PbHfO3 (space group Pm-3m), on the lattice of PbTiO3
functional: DFT-r2SCAN
arithmetic mean of the Voigt and Reuss shear moduli: 129.9 GPa
polycrystalline Young's modulus (Hill): 343.6 GPa
elastic stiffness constant C11: 631.7 GPa
elastic stiffness constant C12: 167.8 GPa
elastic stiffness constant C44: 86.33 GPa

La2TiFeO6 (space group Fm-3m)
functional: PET-OMat-S (machine-learned potential)
arithmetic mean of the Voigt and Reuss shear moduli: 74.60 GPa
polycrystalline Young's modulus (Hill): 192.3 GPa
elastic stiffness constant C11: 275.1 GPa
elastic stiffness constant C12: 89.75 GPa
elastic stiffness constant C44: 64.49 GPa
Hill-averaged Poisson ratio: 0.289

Na3PS4 (space group I-43m)
functional: DFT-PBEsol
arithmetic mean of the Voigt and Reuss shear moduli: 4.71 GPa
polycrystalline Young's modulus (Hill): 13.33 GPa
elastic stiffness constant C11: 50.81 GPa
elastic stiffness constant C12: 14.25 GPa
elastic stiffness constant C44: 0.95 GPa

rock-salt zinc sulfide (space group Fm-3m, No. 225)
functional: DFT-PBEsol
arithmetic mean of the Voigt and Reuss shear moduli: 50.45 GPa
polycrystalline Young's modulus (Hill): 129.6 GPa
elastic stiffness constant C11: 161.2 GPa
elastic stiffness constant C12: 69.35 GPa
elastic stiffness constant C44: 53.72 GPa
Hill-averaged Poisson ratio: 0.284
expt.: ZnS (F-43m): Young's modulus = 74 GPa (polycrystal, CVD, treated at high temperature and pressure), Poisson's ratio = 0.318 (isotropic average of measured elastic constants); ZnS (sphalerite, F-43m): shear modulus = 31.5 GPa (298 K, isotropic average)

SnGe (space group P63mc)
functional: GFN1-xTB (tight binding)
arithmetic mean of the Voigt and Reuss shear moduli: 23.35 GPa
polycrystalline Young's modulus (Hill): 62.53 GPa
elastic stiffness constant C11: 97.57 GPa
elastic stiffness constant C12: 53.36 GPa
elastic stiffness constant C13: 40.55 GPa
elastic stiffness constant C33: 118.0 GPa

half-Heusler BiNiY
functional: MACE-MPA-0 (machine-learned potential)
arithmetic mean of the Voigt and Reuss shear moduli: 51.53 GPa
polycrystalline Young's modulus (Hill): 131.4 GPa
elastic stiffness constant C11: 175.7 GPa
elastic stiffness constant C12: 58.45 GPa
elastic stiffness constant C44: 47.27 GPa
Hill-averaged Poisson ratio: 0.275

CoCuAg (space group P3m1, No. 156)
functional: PET-OMat-S (machine-learned potential)
remark: not the ground state
arithmetic mean of the Voigt and Reuss shear moduli: 44.31 GPa
polycrystalline Young's modulus (Hill): 119.3 GPa
elastic stiffness constant C11: 213.8 GPa
elastic stiffness constant C12: 107.6 GPa
elastic stiffness constant C13: 78.00 GPa
elastic stiffness constant C33: 209.1 GPa

In4TeSe2S (space group P3m1, No. 156)
functional: PBE+D3(BJ)
arithmetic mean of the Voigt and Reuss shear moduli: 14.08 GPa
polycrystalline Young's modulus (Hill): 35.88 GPa
elastic stiffness constant C11: 60.19 GPa
elastic stiffness constant C12: 19.46 GPa
elastic stiffness constant C13: 12.99 GPa

FePd (space group Pm-3m)
functional: EAM (force field)
remark: not the ground state
arithmetic mean of the Voigt and Reuss shear moduli: 42.68 GPa
polycrystalline Young's modulus (Hill): 118.2 GPa
elastic stiffness constant C11: 186.7 GPa
elastic stiffness constant C12: 162.0 GPa
elastic stiffness constant C44: 91.29 GPa
Hill-averaged Poisson ratio: 0.384

monoclinic InSe (space group C2/m)
functional: PBE+D3(BJ)
arithmetic mean of the Voigt and Reuss shear moduli: 18.69 GPa
polycrystalline Young's modulus (Hill): 47.26 GPa
Hill-averaged Poisson ratio: 0.264

Zn2Hg3CdS6 (space group P3m1, No. 156)
functional: SevenNet-l3i5 (machine-learned potential)
arithmetic mean of the Voigt and Reuss shear moduli: 16.21 GPa
polycrystalline Young's modulus (Hill): 44.25 GPa
elastic stiffness constant C11: 73.61 GPa
elastic stiffness constant C12: 45.62 GPa
elastic stiffness constant C13: 38.97 GPa
elastic stiffness constant C33: 99.37 GPa

VTa2N3 (space group P-6m2, No. 187)
functional: PET-OMat-S (machine-learned potential)
arithmetic mean of the Voigt and Reuss shear moduli: 193.3 GPa
polycrystalline Young's modulus (Hill): 481.4 GPa
elastic stiffness constant C11: 515.0 GPa
elastic stiffness constant C12: 183.8 GPa
elastic stiffness constant C13: 199.3 GPa
elastic stiffness constant C33: 663.7 GPa